When a thin film exposing the (001) face of Cr$_2$ZrS$_4$ (thickness: approx. 11 Å, indexing: ordered cell, substitution: Se for outermost S) is calculated with LDA, the calculated band gap is 0.00 eV.
When Mn$_5$ZnGa$_4$(110) [P4/mmm] (7.6-Å-thick slab) is calculated with HSE06, the calculated band gap is 0.00 eV.
We ran PBE0-1/3 on Al$_2$BNAsP [Cm] and found that its calculated band gap is 2.16 eV.
We ran HSE12s on ZrSSe [Pnma] and found that its calculated band gap is 0.23 eV. Experiment gives ZrSSe (P-3m1) a band gap of 1.46 eV (single crystal, n-type, approximate).
When a thin film exposing the (10-10) face of Sc$_6$Zr$_2$Ag (thickness: approx. 15 Å, indexing: ordered cell, substitution: Y for outermost Sc) is calculated with HSEsol, the calculated band gap is 0.00 eV.
When CsRb$_3$Te$_2$Cl$_8$Br$_4$ [P-4m2] is calculated with HSE06, the calculated band gap is 2.99 eV.
When NaCd$_4$P$_3$(11-20) [R-3m] (4.3-Å-thick slab) is calculated with sX-LDA, the calculated band gap is 0.87 eV. As measured, NaCd4P3 (R-3m) has a band gap of 1.0 eV (nanostructure, diffuse reflectance).
When CsK$_2$CdF$_5$ [Immm] is calculated with vdW-DF3-opt2, the calculated band gap is 4.16 eV.